Simulation summary

Q: What does r2SCAN+rVV10 give for Cu2ICl [P-3m1, no. 164]?
A: The volume is 22.2 Å³ per atom.

Q: What does r²SCAN give for Rb3CrN3 [Cmcm]?
A: The volume is 21.3 Å³ per atom.

Q: What does r²SCAN give for LiAl(SO4)2 [C2/m, no. 12]?
A: The volume is 10.8 Å³ per atom.

Q: What does r²SCAN give for VH2BO5 [P1, no. 1]?
A: The volume is 10.4 Å³ per atom.

Task: estimate the rev-vdW-DF2 result for Sr2SbTe2F3 [P4/nmm, no. 129].
Answer: volume 24.0 Å³ per atom

Task: estimate the r²SCAN result for MgGa2Ge2O8 [P21/c, no. 14].
Answer: volume 11.0 Å³ per atom

Task: estimate the r²SCAN result for Ti2NbAl [Fm-3m].
Answer: volume 16.7 Å³ per atom

Q: What does r2SCAN+rVV10 give for RbF2 [I4/mmm]?
A: The volume is 18.6 Å³ per atom.

Q: What does r²SCAN give for Al2SiCN2 [Imm2]?
A: The volume is 10.4 Å³ per atom.

Q: What does r²SCAN give for Zr6RuSb2 [P-62m, no. 189]?
A: The volume is 21.8 Å³ per atom.

Task: estimate the r2SCAN+rVV10 result for CeNCl [P4/nmm, no. 129].
Answer: volume 17.8 Å³ per atom

Task: estimate the r²SCAN result for K2Hg3Se [P-62m, no. 189].
Answer: volume 29.6 Å³ per atom

Task: estimate the r²SCAN result for Li2ZrN2 [P-3m1, no. 164].
Answer: volume 10.1 Å³ per atom

Q: What does r2SCAN+rVV10 give for tiemannite (HgSe)?
A: The volume is 29.0 Å³ per atom.
Experimentally, it has a volume of 28.15 Å³/atom (diffraction).

Task: estimate the r²SCAN result for TiPdGe [P-62m, no. 189].
Answer: volume 15.5 Å³ per atom
In the lab, TiPdGe (P-62m) shows a volume of 15.52 Å³/atom (293 K, diffraction).

Q: What does r2SCAN+rVV10 give for rutile CrO2 [P42/mnm]?
A: The volume is 9.3 Å³ per atom.
In experiments on it, the volume is 9.50 Å³/atom (diffraction).

Task: estimate the r²SCAN result for CsNaBaH4 [I4mm, no. 107].
Answer: volume 20.1 Å³ per atom

Task: estimate the r2SCAN+D4 result for chalcopyrite AgAlS2 [I-42d].
Answer: volume 21.0 Å³ per atom
Experiment gives it a volume of 20.80 Å³/atom (diffraction).

Q: What does r2SCAN+rVV10 give for SrSnGeSe3S [Ama2, no. 40]?
A: The volume is 26.8 Å³ per atom.

Q: What does r²SCAN give for BaMg2Au4 [I4/mmm, no. 139]?
A: The volume is 21.6 Å³ per atom.

Q: What does r²SCAN give for hexagonal elpasolite Cs2NaAlF6 [R-3m, no. 166]?
A: The volume is 16.3 Å³ per atom.
Measurements on Cs2NaAlF6 (R-3m) find a volume of 16.42 Å³/atom (diffraction).

Task: estimate the r²SCAN result for Nd3CuSnS7 [P63, no. 173].
Answer: volume 22.8 Å³ per atom

Task: estimate the GGA-PBEsol result for Ru2P [Fm-3m, no. 225].
Answer: volume 13.8 Å³ per atom
As measured, Ru2P (Pnma) has a volume of 13.09 Å³/atom (diffraction).

Q: What does HSE06 give for Na2Si(O2)3 [P321, no. 150]?
A: The volume is 12.2 Å³ per atom.

Task: estimate the r2SCAN+rVV10 result for CuAlCl4 [P-42c].
Answer: volume 23.4 Å³ per atom
In experiments on CuAlCl4 (Pna21), the volume is 25.06 Å³/atom (293 K, diffraction).

Q: What does r²SCAN give for LiAlSiS4 [P222, no. 16]?
A: The volume is 20.9 Å³ per atom.

Q: What does r2SCAN+rVV10 give for Na3PO2S2 [C2, no. 5]?
A: The volume is 18.2 Å³ per atom.
Experiment gives Na3PO2S2 (Pbca) a volume of 18.17 Å³/atom (diffraction).

Q: What does GGA-PBEsol give for NaSn2As3 [Cmc21, no. 36]?
A: The volume is 27.8 Å³ per atom.

Task: estimate the HSE06 result for Cs2SbCl6 [I41/amd].
Answer: volume 34.8 Å³ per atom

Q: What does GGA-PBEsol give for HfTaMo [Imma]?
A: The volume is 18.4 Å³ per atom.

Task: estimate the r²SCAN result for BaBi2Sb [P4/mmm].
Answer: volume 33.1 Å³ per atom

Q: What does r2SCAN+rVV10 give for Li5Pt4Bi4 [P-43m, no. 215]?
A: The volume is 19.6 Å³ per atom.